crystal  space group  system  functional  remark  result  expt.
Co3InPbS2  R-3m  -1.5% biaxial strain in the (0001) plane  PET-OMat-S (machine-learned potential)  -  strain energy per atom 4.045 meV per atom; average in-plane stress (tensile positive) -2.752 GPa  -
ordered CdSe$_{0.5}$Te$_{0.5}$  Cm, monoclinic  -  DFT-PBEsol  -  volume per atom 31.1 A^3/atom  -
alpha-PbO2-type SnO$_{2}$  -  P = 6 GPa  rigid-ion Morse (force field)  -  volume per atom 11.5 A^3/atom  SnO2 (P42/mnm) at ambient pressure: volume 11.91 Å³/atom (diffraction)
CoCu  R$\bar{3}$m, rhombohedral  -  optB88-vdW  doubtful: it includes the strain energy of another functional's geometry  enthalpy of formation 0.14 eV per atom  -
3C-SiC  F-43m  -  MACE-MPA-0 (machine-learned potential)  -  bulk modulus K 217 GPa  bulk modulus 224 GPa (β (cubic))
BaCuNiSb2  I-4m2  -  MACE-MPA-0 (machine-learned potential)  -  min. optical phonon freq. at Γ (imag. as negative) -57.55 cm^-1  -
RbNiCl3  P63/mmc  -0.75% biaxial strain in the (0001) plane  DFT-r2SCAN  -  net spin moment 0.40 μB per atom  -
ordered SnS$_{1.25}$Se$_{0.75}$  Pm, monoclinic  Pm-ordered, unlike-pair fraction 54%  r2SCAN+D3(BJ)  -  crystallographic density D$_{x}$ 4.976 g/cm^3; avg. NN distance r$_{NN}$ 2.607 Å; lattice constant a 6.437 Å; b lattice parameter 3.724 Å; lattice constant c 12.14 Å; lattice angle β of the conventional cell 90.34 deg  -
InGaScAlO$_{6}$  Cm, monoclinic  -1.5% equibiaxial strain in (001)  DFT-PBE  -  strain energy per atom 5.363 meV per atom; average in-plane stress (tensile positive) -4.455 GPa  -
ordered Zr$_{0.5}$Ti$_{0.5}$O$_{2}$  Pmma, orthorhombic  -3% equibiaxial strain in (001)  DFT-HSE06  -  calculated minimum vertical band gap 4.026 eV  unstrained Zr0.5Ti0.5O2 (alloy, Pbcn): band gap 3.65 eV (diffuse reflectance at room temperature)
ordered GeS$_{1.5}$Se$_{0.5}$  -  2D sheet  HSE06@PBE  doubtful  electron affinity (EA) 5.68 eV  -
Pb$_{3}$VO$_{5}$  I4/mcm, tetragonal  -  DFT-PBEsol  -  crystallographic density D$_{x}$ 8.753 g/cm^3; avg. NN distance r$_{NN}$ 2.071 Å; lattice constant a 6.698 Å; lattice constant c 12.73 Å; mean distance between the vanadium site and the 4 closest atoms 1.728 Å  -
Ni$_{3}$Sn$_{2}$Sb$_{2}$  C2/m, monoclinic  uniaxially strained by +0.5% along [001]  DFT-PBE  -  d$_{max}$ from Sb to its first coordination shell 2.758 Å; avg. transverse strain ε$_{T}$ -0.158 %  -
Ti$_{3}$Mo$_{3}$Co$_{7}$  R3m, rhombohedral  -1.5% equibiaxial strain in (11$\bar{2}$0)  DFT-PBEsol  -  volume per atom 12.1 A^3/atom  -
tetragonal BaTiO$_{3}$  -  +1.2% equibiaxial strain in (110)  GW (G0W0 from PBEsol)  -  calculated minimum vertical band gap 3.923 eV  unstrained BaTiO3 (tetragonal, P4mm): smallest direct gap 3.05 eV (single crystal, 298 K, from k^2 extrapolation, optical absorption edge)
K4ZnP2  C2221  +4.5% biaxial strain in the (001) plane  RPBE  doubtful  hole conductivity effective mass (directional harmonic mean) 1.533 mₑ  -
InGa  R-3m  -  DFT (LDA)  -  volume per atom 21.6 A^3/atom  -
LiFeS$_{2}$O$_{8}$  C2/m, monoclinic  +1.5% biaxial strain in (100), no Poisson relaxation  PBE+U  -  net spin moment 0.42 μB per atom  -
Ti$_{2}$Mo$_{2}$CN  I$\bar{4}$m2, tetragonal  P = 12 GPa  WC  -  calculated band gap 0.00 eV  -
NbMo  R-3m  -  WC  -  electronic density of states near the Fermi level (within about 0.2 eV) 0.888 states/eV per atom; mean Fermi velocity ⟨v$_{F}$⟩ 5.915 10⁵ m/s  -
GePbC2  P-6m2  -  DFT (LDA)  -  bulk modulus K 76 GPa  -
InTaSe$_{4}$  P$\bar{6}$m2, hexagonal  P = 0.5 GPa  optB88-vdW  -  volume per atom 23.9 A^3/atom  -
ordered Ga$_{0.5}$Al$_{0.5}$Sb$_{0.25}$P$_{0.25}$As$_{0.5}$  Aem2, orthorhombic  -  DFT (LDA)  doubtful: it includes the strain energy of another functional's geometry  relative energy vs. Fmm2 ordering 8.690 meV per atom  -
Pb$_{4}$SnS$_{2}$Te$_{3}$  C2/m, monoclinic  +1% equibiaxial strain in (001)  DFT-PBEsol  -  strain energy per atom 1.760 meV per atom; average in-plane stress (tensile positive) 0.953 GPa  -
OsIrS$_{4}$  P2/m, monoclinic  -  rVV10  -  min. optical phonon freq. at Γ (imag. as negative) -136.3 cm^-1  -
NiAg2Al5  Pmm2  +2.4% biaxial strain in the (001) plane, other dimensions held  DFT-PBEsol  -  electronic density of states near the Fermi level (within about 0.2 eV) 0.351 states/eV per atom; strain energy per atom 11.03 meV per atom; average in-plane stress (tensile positive) 4.670 GPa  -
Ti$_{3}$V$_{2}$Ge$_{3}$  P6$_{3}$/mcm, hexagonal  -  DFT-PBE  -  electronic density of states near the Fermi level (within about 0.4 eV) 0.764 states/eV per atom  -
ordered Cd$_{0.5}$Zn$_{0.5}$O  Cm, monoclinic  -  DFT-PBE  -  lattice constant a 12.64 Å; b lattice parameter 3.444 Å; lattice constant c 8.289 Å; crystallographic density D$_{x}$ 5.972 g/cm^3; avg. NN distance r$_{NN}$ 2.071 Å; lattice angle β of the conventional cell 104.2 deg  -
ReSSe  P3m1, trigonal  constrained to the WSSe lattice  r2SCAN+rVV10  -  electronic density of states near the Fermi level (within about 0.4 eV) 0.679 states/eV per atom; degree of spin polarisation around E$_{F}$ 39.01 %; largest local spin magnetic moment μ$_{spin}$ 0.643 μ_B  -
ordered Ga$_{2}$S$_{1.5}$Se$_{1.5}$  P2/m, monoclinic  -  PBE+D3(BJ)  -  enthalpy of formation -0.56 eV per atom  -
NaBiTi$_{2}$O$_{6}$  R3, rhombohedral  uniaxially strained by -0.8% along [0001]  DFT-HSE06  -  calculated band gap 3.99 eV  unstrained Na0.5Bi0.5TiO3 (alloy, R3c): optical gap 3.03 eV (ceramic, direct-gap Tauc extrapolation, UV-visible Tauc plot)
SrCdPCl  Pmm2, orthorhombic  -  PET-OMat-S (machine-learned potential)  -  bulk modulus K 33 GPa  -